First-principles data

[HSE06+D3] Bi2S3 (space group R-3m): ΔEf = -0.4 eV atom⁻¹ [measured: Bi2S3 (bismuthinite, Pnma): formation enthalpy = -143.1 kJ/mol]
[r²SCAN+rVV10] tetragonal Cd2AuGaTe4 (space group I-42m): ΔEf = -0.4 eV atom⁻¹
[r²SCAN+rVV10] orthorhombic CsPbF3 (space group Amm2): volume per atom = 22 Å3/atom [measured: CsPbF3 (Pm-3m): volume = 22.12 Å³/atom (diffraction)]
[r²SCAN+rVV10] (NO)(PF6) (space group R3): ΔEf = -2.1 eV atom⁻¹
[r2SCAN meta-GGA] monoclinic CaZr2N3 (space group C2/m): ΔEf = -1.8 eV atom⁻¹
[r²SCAN+rVV10] (1-11)-oriented triclinic LiLa3Y3Al3Se14 surface (space group P1): surface energy = 0.8 J/m²
[HSE06 hybrid DFT] GeBr2 (space group P21/m): theoretical band gap = 1.8 eV
[r2SCAN meta-GGA] (021)-oriented orthorhombic ScTiB4 surface (space group Pmmm): surface energy = 2.9 J/m²
[r2SCAN meta-GGA] (111)-oriented monoclinic Mg2HgZnSb4 surface (space group P21): surface energy = 0.4 J/m²
[r2SCAN meta-GGA] hexagonal HgPb (space group P63/mmc): volume per atom = 28 Å3/atom
[Boltzmann equation in PET-MAD, on a structure that the potential relaxed and DFT didn't] monoclinic Cs3ScB2O6 (space group P21/c), temperature: 300: MLIP-BTE fraction of phonon thermal conductivity arising from intermode tunneling at 300 K = 35.05 %, fraction of the scattering of heat-carrying phonons arising from four-phonon (4ph) processes at 300 K in a Boltzmann transport calculation with a machine learning interatomic potential (MLIP) = 12.0 %, thermal-conductivity-weighted median phonon mean free path at 300 K from the BTE with a machine-learning interatomic potential = 9.7 nm, a-axis lattice thermal conductivity at 300 K (BTE, machine-learned potential) = 0.75 W/(m·K), MLIP-BTE κl ∥ b at 300 K = 0.73 W/(m·K), phonon thermal conductivity along the c axis at 300 K from the BTE with an ML potential = 0.50 W/(m·K)
[optB86b-vdW] trigonal RePt2 (space group P-3m1): volume per atom = 15 Å3/atom
[r²SCAN+rVV10] KAsS2 (space group R-3): volume per atom = 27 Å3/atom
[r2SCAN meta-GGA] monoclinic SrCr2O7 (space group P21/c), nonmagnetic calculation: D_calc = 2.59 g/cc, atomization energy per atom = 5.04 eV atom⁻¹
[Boltzmann equation in the hybrid HSE06] triclinic Cs3Al3OSe4S (space group P-1), temperature: 300: average lattice thermal conductivity at 300 K from the Boltzmann transport equation (HSE06) = 0.34 W/(m·K), lowest directional lattice thermal conductivity at 300 K from the Boltzmann transport equation with HSE06 = 0.15 W/(m·K), anisotropy factor κ_lat(max)/κ_lat(min) at T = 300 K from the BTE with the HSE06 hybrid functional = 4.53, mean frequency-normalised phonon linewidth at 300 K from HSE06 Boltzmann transport = 7.90 %, fractional contribution of the wave-like channel to κph at T = 300 K (BTE, HSE06 force constants) = 46.00 %
[r²SCAN+U] CuZn4O5 (space group I-4): shear modulus G = 34 GPa, Young's modulus E = 93 GPa
[r²SCAN+rVV10] rhombohedral (NH4)6Zn6RhF21 (space group R-3): volume per atom = 8 Å3/atom
[r²SCAN+rVV10] orthorhombic TlIn3Te3 (space group Pnnm): ΔEf = -0.4 eV atom⁻¹
[r²SCAN+rVV10] (110)-oriented cubic Sr2PtAu surface (space group Fm-3m): WF = 2.5 eV
[r2SCAN meta-GGA] (041)-oriented orthorhombic YNbB4 surface (space group Pbam): WF = 3.8 eV
[r2SCAN meta-GGA] (130)-oriented orthorhombic Tb3Au5Zn6 surface (space group Immm): surface energy = 1.2 J/m²
[r²SCAN+rVV10] CdB4N4 (space group P-6m2): volume per atom = 11 Å3/atom
[r2SCAN meta-GGA] tetragonal Ag2CdO4 (space group I41/amd): D_calc = 6.47 g/cc, energy relative to the most stable decomposition products = 117 meV/atom, atomization energy per atom = 2.95 eV atom⁻¹
[r²SCAN+DMFT at 600 K with no U on the anions] tetragonal Sc2NbN3 (space group I4/mmm), double counting: following, bands: r2scan, kelvin: 600, wavelength: 633: PM-phase bandgap Eg in the DMFT calculation of optical spectra = 0.0 eV, DMFT-calculated reflectivity R at λ = 633 nm = 65 %, DMFT absorption coefficient at 633 nm = 41.9 per μm, conductivity spectral weight from 0 to 0.5 eV in DMFT, normalised to its band-theory value = 95 %, α_sol (flat metal surface, DMFT) = 39 %, T_vis of a 10 nm film from DMFT = 69 %